First-principles data

## Ti2AsS [P-6m2]
DFT-r2SCAN results
average volume per atom: 16.4 Å^3/atom

## Cs24Pr8GaSb15O48 [P3m1]
DFT-r2SCAN results
average volume per atom: 23.4 Å^3/atom

## orthorhombic BiScSe3 [Pnma]
r²SCAN+rVV10 results
average volume per atom: 26.6 Å^3/atom

## NaCl-type YTe
r²SCAN+rVV10 results
average volume per atom: 28.9 Å^3/atom
measured: volume = 28.57 Å³/atom (diffraction)

## monoclinic Ca15Bi32ZnO64 [C2/m]
DFT-r2SCAN results
average volume per atom: 17.2 Å^3/atom

## tetragonal Mg4Hg [I4/m]
DFT-r2SCAN results
average volume per atom: 21.4 Å^3/atom

## rhombohedral Ba3Mn2RuO9 [R-3m]
DFT-r2SCAN results
average volume per atom: 13.3 Å^3/atom

## SnSb2Te4 [R-3m]
r²SCAN+rVV10 results
average volume per atom: 32.7 Å^3/atom
measured: volume = 31.94 Å³/atom (diffraction)

## tetragonal Zr4CuSi [P4/mcc]
DFT-r2SCAN results
average volume per atom: 19.3 Å^3/atom

## tetragonal Na2BaTa2O7 [I4/mmm]
DFT-r2SCAN results
average volume per atom: 13.6 Å^3/atom

## orthorhombic BaMg5Ge2 [Immm]
DFT-r2SCAN results
average volume per atom: 24.3 Å^3/atom

## monoclinic Mg31Ru32TlP32 [Cm]
DFT-PBEsol results
average volume per atom: 14.5 Å^3/atom

## tetragonal CaSeO4 [I41/a]
optB86b-vdW results
average volume per atom: 12.5 Å^3/atom

## orthorhombic Cd2ZnS3 [Imm2]
DFT-r2SCAN results
average volume per atom: 23.2 Å^3/atom

## orthorhombic RbZnScTe3 [Cmcm]
r²SCAN+rVV10 results
average volume per atom: 31.9 Å^3/atom

## hexagonal LiZnSb [P63mc]
r²SCAN+rVV10 results
average volume per atom: 20.0 Å^3/atom